{"compound": "CuSbTe", "space_group": "Pnma, no. 62", "system": "substitutional Fe impurity at the Cu site, 1 out of 8", "method": "r²SCAN", "lattice constant a [Å]": 12.96, "lattice constant b [Å]": 4.333, "lattice constant c [Å]": 6.105, "mean distance from the doped site to its 4 nearest neighbours [Å]": 2.579, "change in volume per atom [%]": 0.521}
{"compound": "Mg4LaZn8", "space_group": "C2/m", "system": "Li substituting for Mg, 1 in 8", "method": "r²SCAN", "lattice constant a [Å]": 10.69, "lattice constant b [Å]": 9.318, "lattice constant c [Å]": 5.190, "mean distance from the doped site to its 14 nearest neighbours [Å]": 2.999, "change in volume per atom [%]": -0.836}
{"compound": "SiO2", "space_group": "P6_322, no. 182", "system": "substitutional Re impurity at the Si site, 25% Re-doped", "method": "r²SCAN", "lattice constant a [Å]": 5.088, "lattice constant c [Å]": 9.182, "mean distance from the doped site to its 4 nearest neighbours [Å]": 1.895, "change in volume per atom [%]": 9.425}
{"compound": "Zn2AgPd", "space_group": "Fm-3m, no. 225", "system": "substitutional Cu impurity at the Pd site, 1 out of 8", "method": "r²SCAN", "lattice constant a [Å]": 6.156, "mean distance from the doped site to its 8 nearest neighbours [Å]": 2.627, "change in volume per atom [%]": -0.578}
{"compound": "RbKLu2P2O", "space_group": "I4mm", "method": "HSE06", "lattice constant a [Å]": 6.406, "lattice constant b [Å]": 6.406, "lattice constant c [Å]": 17.09, "density [g/cm³]": 5.233, "mean distance to the nearest neighbour [Å]": 2.683, "mean distance from Rb to its 14 nearest neighbours [Å]": 3.730}
{"compound": "La4Te7", "space_group": "Cmm2, no. 35", "method": "r²SCAN", "lattice constant a [Å]": 9.023, "lattice constant b [Å]": 9.027, "lattice constant c [Å]": 9.226}
{"compound": "Al2TaTi3C2", "space_group": "P3m1, no. 156", "method": "r²SCAN", "lattice constant a [Å]": 3.052, "lattice constant c [Å]": 13.81}
{"compound": "stannite-type HgCu2GeS4", "method": "r²SCAN", "lattice constant a [Å]": 5.512, "lattice constant c [Å]": 10.49, "observed": "a = 5.48, c = 10.532 Å (powder X-ray diffraction)"}
{"compound": "CuI2Br", "space_group": "P2_1/m, no. 11", "method": "r²SCAN", "lattice constant a [Å]": 4.120, "lattice constant b [Å]": 12.12, "lattice constant c [Å]": 5.379, "density [g/cm³]": 5.044, "mean distance to the nearest neighbour [Å]": 2.505, "β of the conventional cell [°]": 103.2}
{"compound": "Th3P4-type Th3As4", "system": "substitutional Sn impurity at the As site, 1 out of 16", "method": "r²SCAN", "lattice constant a [Å]": 8.937, "mean distance from the doped site to its 9 nearest neighbours [Å]": 3.218, "change in volume per atom [%]": 1.078}
{"compound": "Nb3Ti3Ge2Si", "space_group": "P31m, no. 157", "method": "r²SCAN", "lattice constant a [Å]": 6.839, "lattice constant c [Å]": 3.606}
{"compound": "CoOsBaO6", "space_group": "P312, no. 149", "method": "r²SCAN", "lattice constant a [Å]": 5.085, "lattice constant c [Å]": 5.646, "density [g/cm³]": 6.339, "mean distance to the nearest neighbour [Å]": 1.966, "shortest distance between two atoms [Å]": 1.875}
{"compound": "A15 SnNb3", "system": "substitutional Bi impurity at the Sn site, 1 out of 8", "method": "r²SCAN", "lattice constant a [Å]": 5.309, "mean distance from the doped site to its 12 nearest neighbours [Å]": 2.998, "change in volume per atom [%]": 0.401}
{"compound": "PdRuV6", "space_group": "Pm-3, no. 200", "method": "r²SCAN", "lattice constant a [Å]": 4.760}
{"compound": "Hf2Te3", "space_group": "R-3, no. 148", "system": "substitutional Br impurity at the Te site, 1 out of 18", "method": "r²SCAN", "lattice constant a [Å]": 6.985, "lattice constant c [Å]": 19.79, "mean distance from the doped site to its 4 nearest neighbours [Å]": 2.943, "change in volume per atom [%]": -0.627}
{"compound": "quaternary Heusler SnCoRhMn", "space_group": "F-43m, no. 216", "method": "PBEsol", "lattice constant a [Å]": 6.076, "density [g/cm³]": 9.935, "mean distance to the nearest neighbour [Å]": 2.631, "shortest distance between two atoms [Å]": 2.631, "observed": "a = 6.149 Å (powder XRD)"}
{"compound": "NbTi2ZrN4", "space_group": "P4mm, no. 99", "system": "substitutional Hf impurity at the Ti site (site 1 of 2), 1 out of 8", "method": "r²SCAN", "lattice constant a [Å]": 3.117, "lattice constant c [Å]": 8.771, "mean distance from the doped site to its 6 nearest neighbours [Å]": 2.212, "change in volume per atom [%]": 1.149}
{"compound": "MgIr2In", "space_group": "Fm-3m", "system": "Ca substituting for Mg, 1 in 8", "method": "r²SCAN", "lattice constant a [Å]": 6.348, "mean distance from the doped site to its 8 nearest neighbours [Å]": 2.824, "change in volume per atom [%]": 1.554}
{"compound": "CaAg2Al2", "space_group": "P4/nmm", "method": "r²SCAN", "lattice constant a [Å]": 4.323, "lattice constant c [Å]": 11.05, "density [g/cm³]": 4.983, "mean distance to the nearest neighbour [Å]": 2.733, "mean distance from Ca to its 16 nearest neighbours [Å]": 3.411}
{"compound": "NbNi4", "space_group": "Imma", "method": "r²SCAN", "lattice constant a [Å]": 3.790, "lattice constant b [Å]": 5.061, "lattice constant c [Å]": 12.29, "density [g/cm³]": 9.237, "mean distance to the nearest neighbour [Å]": 2.419, "shortest distance between two atoms [Å]": 2.336}
{"compound": "NaBGeO4", "space_group": "I-4, no. 82", "system": "substitutional Pb impurity at the Na site, 1 out of 8", "method": "r²SCAN", "lattice constant a [Å]": 4.863, "lattice constant c [Å]": 6.951, "mean distance from the doped site to its 4 nearest neighbours [Å]": 2.447, "change in volume per atom [%]": 3.069}
{"compound": "SnIrU", "space_group": "P-62m, no. 189", "method": "PBEsol", "lattice constant a [Å]": 7.258, "lattice constant c [Å]": 4.025, "observed": "a = 7.375, c = 4.01 Å (Fe2P type, X-ray diffraction)"}
{"compound": "ZnYPS", "system": "substitutional Se impurity at the S site in a sheet, 1 out of 8", "method": "r²SCAN", "lattice constant a [Å]": 4.028, "height between the outermost atoms [Å]": 9.691, "mean distance from the doped site to its 3 nearest neighbours [Å]": 2.739, "change in area per atom [%]": 0.243}
{"compound": "Ta2SrBa3O9", "space_group": "P-3m1, no. 164", "method": "HSE06", "lattice constant a [Å]": 5.943, "lattice constant c [Å]": 7.625, "observed": "a = 5.95, c = 7.47 Å (powder)"}